DFT results

Within r2SCAN+D3(BJ), ordered MoS0.75Te1.25 [Pm] is found to have an average of the 8 shortest interatomic distances from the Mo site of 2.690 Å.

LaIn2 [Imma] was studied in DFT (PBE) (remark: doubtful: it includes the strain energy of another functional's geometry), where its ΔE_f equals -0.54 eV/atom.

antiperovskite Ca3PbO [Pm-3m] was studied in MACE-MPA-0 (machine-learned potential), where its bulk modulus B equals 53 GPa.

K2PdPbO4 [I-4m2] was studied in LAK, where its DOS within ~0.2 eV of E_F equals 0.227 states/eV per atom.

Within DFT-LDA, ScSiGeNbO8 [I-4m2] is found to have a ΔE_f of -2.95 eV/atom.

ordered Cs0.5Rb0.5Ag2I3 [Amm2] (uniaxial strain ε = -2.4% along [010]) was studied in DFT (PBEsol), where its V/N equals 37.6 Å³/atom.

ordered Mg2Sn0.5Si0.5O4 [P2/m] (at 12 GPa) was studied in DFT (PBE), where its unit-cell edge length a equals 5.040 Å, its cell parameter along the b axis equals 2.915 Å, its lattice parameter c equals 9.073 Å, its D_calc equals 4.642 g/cm³, its nearest-neighbor distance averaged over all atoms equals 1.927 Å and its minimum distance from Mg to its nearest neighbors equals 1.951 Å.

Ba2SnTiO6 [P4/mmm] was studied in DFT (PBE), where its unit-cell edge length a equals 5.803 Å, its lattice parameter c equals 4.126 Å, its D_calc equals 6.421 g/cm³, its nearest-neighbor distance averaged over all atoms equals 2.197 Å, its minimum distance from Sn to its nearest neighbors equals 2.063 Å and its maximum distance from Sn to its first-shell neighbors equals 2.108 Å.

TiRuSi [Pnma] was studied in DFT (PBEsol), where its DOS within ~0.4 eV of E_F equals 0.592 states/eV per atom.

2H-WSSe ([0001], [11-20] shear strain component = +3.6%) was studied in PBE+D3(BJ), where its nearest-neighbor distance averaged over all atoms equals 2.449 Å, its minimum distance from Se to its nearest neighbors equals 2.528 Å and its maximum distance from Se to its first-shell neighbors equals 2.533 Å.

Within HSEsol, TaNbO5 [Pm] (uniaxial strain ε = +1% along [001]) is found to have a calculated smallest direct gap of 4.088 eV.

A sheet of ordered In0.5Ga0.5Se was studied in HSE06@PBE, where its calculated band gap equals 2.43 eV.

When unstrained HCdOCl (P63mc) is measured, the volume is 14.87 Å³/atom (diffraction). HCdOCl [P6_3mc] (uniaxial strain ε = -1.2% along [11-20]) was studied in PET-OMat-S (machine-learned potential), where its V/N equals 16.0 Å³/atom.

Within DFT (PBE), MoTaN2 [P4/mmm] is found to have a V/N of 10.5 Å³/atom.

When unstrained NiZn (P4/mmm) is measured, the volume is 12.19 Å³/atom (diffraction). Within DFT (PBE), L10 NiZn (biaxially strained by +3% in the (001) plane) is found to have a V/N of 12.2 Å³/atom.

In experiments on MnO (Fm-3m), the highest zone-centre phonon is 267 cm⁻¹ (295 K, infrared reflectivity). Within DFT (PBEsol), rock-salt MnO [Fm-3m] (remark: not the ground state; without LO-TO splitting) is found to have an ω_max(Γ) of 355 cm-1.